Calculated properties

With PET-OMat-S (machine-learned potential), we obtain for Au3Sn2In (P-6m2) a cell volume per atom of 23.8 Å³/atom.
Calculations on ZrRuFePb (#216) with r2SCAN+rVV10 yield a cell volume per atom of 16.3 Å³/atom.
With HSE06, we obtain for Ti3Ni (P4/mmm) (on the lattice of Zr3Ni) a computed energy band gap of 0.00 eV.
Calculations on RbSnInBr5Cl (P1) with HSE06 yield a G_Hill of 3.88 GPa, a VRH Young's modulus of 10.15 GPa, a Hill-averaged Poisson ratio of 0.307, a longitudinal wave velocity of the polycrystalline aggregate of 1.967 km s⁻¹, a transverse wave speed cT in a polycrystalline solid of 1.038 km s⁻¹ and a Debye temperature from elastic constants of 102.2 K.
With PBEsol, we obtain for orthorhombic BeSiN2 (Pna21) (+1.6% biaxial strain in the (001) plane) a cell volume per atom of 8.6 Å³/atom. In the lab, unstrained BeSiN2 (Pna21) shows a volume of 8.36 Å³/atom (diffraction).
Calculations on WC-type MoP ((11-20) plane strained biaxially by +2%) with OFR2 yield a cell volume per atom of 14.7 Å³/atom. As measured, unstrained MoP (P-6m2) has a volume of 14.35 Å³/atom (diffraction).
With r2SCAN, we obtain for Sn3Ge2SiN8 (#160) a conduction-band effective mass of 0.22 mₑ.
With r2SCAN, we obtain for VRhSb (#216) (pressurized to 2.5 GPa) a computed energy band gap of 0.00 eV.
With HSE06, we obtain for LaPtAs (#187) (remark: doubtful: it includes the strain energy of another functional's geometry) an E_f of -1.53 eV atom⁻¹.
With HSE06, we obtain for ScTl2InCl6 (#146) a computed direct band gap of 4.054 eV.
With HSE06, we obtain for LaSc2N (#166) a cell volume per atom of 20.7 Å³/atom.
With vdW-DF-cx, we obtain for Sc6WO12 (R-3) (remark: doubtful: it includes the strain energy of another functional's geometry) an E_f of -3.57 eV atom⁻¹. Measurements on Sc6WO12 (R-3) find a formation enthalpy of -6577.2 kJ/mol, or -3.5878 eV/atom.
Calculations on SnSiC (P-3m1) (+1.5% uniaxial strain along [1-100]) with PBEsol yield a cell volume per atom of 17.8 Å³/atom.
With HSE06, we obtain for TiAl3Co4 (Im-3m) an E_f of -0.41 eV atom⁻¹.
Calculations on ordered Sc0.6In0.4N (#166) with WC yield a computed energy band gap of 1.12 eV.
Calculations on In3Al2As3Bi2 (#160) with PBEsol yield a compression modulus of 49 GPa.